{"compound": "trigonal HfSr₃Ge₂O₉", "space_group": "P3̄m1, no. 164", "system": "S_O (next to 1 Ge and 1 Hf), substituted fraction x = 1/27", "method": "HSE06", "unit-cell parameter a [angstrom]": 5.589, "c [angstrom]": 6.857, "doped-site bond distance d_avg, averaged over the 2 nearest neighbours [angstrom]": 2.299, "relative change in mean atomic volume [%]": 3.220}
{"compound": "tetragonal GaSc₅Te₄", "space_group": "I4/m, no. 87", "system": "(110) facet, 12.9-Å-thick slab", "method": "r2SCAN+SOC", "E_vac − E_F [eV]": 3.3}
{"compound": "tetragonal GaMn₂Ge", "space_group": "I4mm, no. 107", "system": "(110) facet, 7.7-Å-thick slab", "method": "HSE06", "calculated E_gap [eV]": 0.0}
{"compound": "rhombohedral CdNa₄As₂", "space_group": "R3̄m, no. 166", "method": "HISS", "calculated minimum direct band gap [eV]": 1.461}
{"compound": "tetragonal Fe₄ScAs₂", "space_group": "P4₂/mnm, no. 136", "system": "(100) facet, 3.5-Å-thick slab", "method": "GGA-PBEsol", "mean density of states in a window of roughly ±0.2 eV centred on E_F [states/eV per atom]": 0.902, "spin polarization near E_F [%]": 0.72, "highest spin magnetic moment among all atomic sites [μ_B]": 2.476}
{"compound": "trigonal RuMo₂TiN₄", "space_group": "P3̄m1, no. 164", "system": "F_N (next to 3 Mo and 3 Ru), substituted fraction x = 1/16", "method": "r²SCAN", "mean density of states in a window of roughly ±0.4 eV centred on E_F [states/eV per atom]": 0.516}
{"compound": "L10 PtNi", "space_group": "P4/mmm, no. 123", "method": "r²SCAN", "magnetization M [μB/atom]": 0.6, "lab value": "Ni0.5Pt0.5 (alloy, Fm-3m): saturation moment per atom = 0.22 μB (average moment per atom)"}
{"compound": "SnI₂O₆F₂", "system": "P_O (site 1 of 3) in a sheet, substituted fraction x = 1/18", "method": "HISS", "remark": "doubtful", "EA [eV]": 4.2}